Calculated properties

Compound & Space group & Case & observed & Theory & Formation energy per atom [eV per atom] \\
\hline
RbIrF6 & R-3 & - & - & r2SCAN & -2.15 \\
ZnMgNBr & Pnma, #62 & - & - & r2SCAN & -0.90 \\
ZrV2H4 & I41/a & - & - & PBE & -0.33 \\
IrK$_2$F$_6$ & P-3m1, #164 & - & - & r2SCAN & -2.43 \\
CsLi2F3 & Cmc21 & - & - & r2SCAN & -3.04 \\
PdPbF$_4$ & I4/mcm, #140 & - & - & HSE06 & -1.93 \\
Cs$_2$Te & Pbcm, #57 & - & Cs2Te (Pnma): formation enthalpy -363 kJ/mol (at 298.15 K, by solution calorimetry) & r2SCAN & -1.20 \\
SnCoNaO$_4$ & P3, #143 & - & - & r2SCAN & -1.63 \\
Ar2LaInF6 & Fm-3m & - & - & HSE06 & -2.72 \\
SnRhY & P-62m, #189 & - & - & r2SCAN & -0.95 \\
CuAlP2Se6 & P31c & - & - & r2SCAN+rVV10 & -0.36 \\
K3CoO4 & C2/m & - & - & r2SCAN+U & -1.32 \\
Lu$_2$Po$_3$ & R-3m, #166 & - & - & HSE06+D3 & -1.16 \\
C14 Mn$_2$Sc & - & without spin polarization & - & r2SCAN & 0.19 \\
WGdBa$_2$O$_6$ & C2/m, #12 & - & - & r2SCAN+U & -3.11 \\
EuPt4B & P6/mmm & - & - & PBE & -0.71 \\
CoFeTiSi & F-43m, #216 & - & - & PBE & -0.65 \\
AlYCaO$_4$ & Cmc2$_1$, #36 & - & - & r2SCAN & -3.50 \\
perovskite CrCaO$_3$ & - & - & - & r2SCAN & -2.68 \\
HfPt$_2$O$_6$ & P-31m, #162 & - & - & r2SCAN+rVV10 & -1.66 \\
ZnGeTeO$_6$ & P4$_2$nm, #102 & - & - & r2SCAN & -1.43 \\
Pb$_2$K$_2$Si$_2$O$_7$ & P-3m1, #164 & - & - & r2SCAN & -2.33 \\
Y2Co3Zn14 & R-3m & - & - & PBE & -0.24 \\
VKTeO$_6$ & P3, #143 & - & - & r2SCAN+rVV10 & -1.85 \\